Calculated properties

At the PET-OMat-S (machine-learned potential) level, Sr3SnTe4 (Pmm2) (-1% uniaxial strain along [001]) shows a mean atomic volume of 36.9 Å^3/atom.
According to DFT-PBEsol, Si3W2C2N3 (R3m) (at 16 GPa) has a mean atomic volume of 8.5 Å^3/atom.
According to PET-MAD-S 1.6 (machine-learned potential), β-Sb₂O₃ (under uniaxial strain of -0.75% in the [001] direction) has a mean atomic volume of 16.6 Å^3/atom. As measured, unstrained Sb2O3 (Pccn) has a volume of 16.56 Å³/atom (diffraction).
At the DFT-PBEsol level, FeAg7 (I4/mmm) shows a mean atomic volume of 16.2 Å^3/atom.
According to hybrid DFT (HSE06), tetragonal RhIrFe₄Si₂ (P4̄m2) has a mean atomic volume of 12.4 Å^3/atom.
According to hybrid DFT (HSE06), Al2Ga3As5 (Imm2) has a mean atomic volume of 22.9 Å^3/atom.
At the DFT-PBEsol level, rhombohedral CdPb₃S₄ (R3̄m) shows a mean atomic volume of 24.1 Å^3/atom.
At the DFT (r2SCAN) level, tetragonal AgLaN (P4/nmm) shows a mean atomic volume of 23.5 Å^3/atom.
At the MACE-MPA-0 (machine-learned potential) level, LuCrRh6 (P4/mmm) shows a mean atomic volume of 14.9 Å^3/atom.
At the DFT-PBEsol level, tetragonal Zn₂GeSiN₄ (I4̄) shows a mean atomic volume of 10.8 Å^3/atom.
At the hybrid DFT (HSE06) level, hexagonal SnCuSr (P6₃/mmc) shows a mean atomic volume of 27.7 Å^3/atom.
At the DFT (r2SCAN) level, MnCo2In3 (P4/mmm) (remark: doubtful) shows a mean atomic volume of 16.2 Å^3/atom.
According to PET-OMat-S (machine-learned potential), Mn3Pt7 (C2/m) (-3% uniaxial strain along [010]) has a mean atomic volume of 15.0 Å^3/atom.
At the PET-OMat-S (machine-learned potential) level, NbAg3 (P4/nmm) shows a mean atomic volume of 17.9 Å^3/atom.
According to hybrid DFT (HSE06), orthorhombic Pb₂STe (Cmmm) has a mean atomic volume of 30.4 Å^3/atom.
According to HISS, Cu8Al (I4/mmm) has a mean atomic volume of 12.2 Å^3/atom.